Simulation summary

1. TiSn2SSe5 (space group P3m1): rev-vdW-DF2 enthalpy of formation -0.62 eV/atom
2. cubic double perovskite Ba<sub>2</sub>BiTaO<sub>6</sub>, +1% uniaxial strain along [001]: PET-OMat-S (machine-learned potential) atomic volume 16.5 A^3/atom
3. SnPbO<sub>2</sub> (space group Pmn2<sub>1</sub>, #31): r²SCAN+rVV10 calculated band gap 1.69 eV
4. Hf2CN (space group P4/mmm), -0.8% biaxial strain in the (001) plane: revTPSS density of states N(E) averaged over approximately E<sub>F</sub> ± 0.2 eV 0.214 states/eV per atom, Fermi-surface average of v<sub>F</sub> 9.164 10⁵ m/s, energy difference ΔE with respect to the unstrained lattice 3.315 meV per atom, average of the two in-plane principal stresses (tension taken as positive) -5.541 GPa
5. Rb<sub>2</sub>PdC<sub>2</sub> (space group P-3m1, #164), on the lattice of K2PdC2: DFT-r2SCAN (remark: doubtful) harmonic average of the effective mass of holes over crystal directions 0.590 m_e
6. Rb<sub>2</sub>MnOF<sub>4</sub> (space group Cmcm, #63): PBE+U enthalpy of formation -2.60 eV/atom
7. InAlN<sub>2</sub> (space group P3m1, #156): PBE0 calculated lowest direct band-gap energy E<sub>dir</sub> 2.788 eV [observed: Al0.5In0.5N (alloy, wurtzite, P63mc): optical gap = 2.56 eV (film, sputtered on sapphire, degenerate n-type 10^20-10^21 cm-3, Burstein-Moss shifted)]
8. TiPI (space group P3m1, #156), at 1 GPa: rVV10 calculated band gap 0.75 eV
9. Be<sub>2</sub>Ge (space group Fm-3m, #225): MACE-MPA-0 (machine-learned potential) atomic volume 12.7 A^3/atom
10. Sr4CaMn5O15 (space group P2/m): PBE+U atomic volume 11.5 A^3/atom
11. Ba<sub>2</sub>AlTaO<sub>6</sub> (space group P4/mmm, #123), on the lattice of Sr2AlTaO6: DFT-PBEsol (remark: doubtful) harmonic average of the effective mass of holes over crystal directions 1.335 m_e
12. SrSnO<sub>3</sub> (space group Imma, #74), -1.5% biaxial strain in the (001) plane: DFT-PBEsol calculated band gap 2.00 eV [observed: unstrained SrSnO3 (Pnma): band gap = 4.1 eV]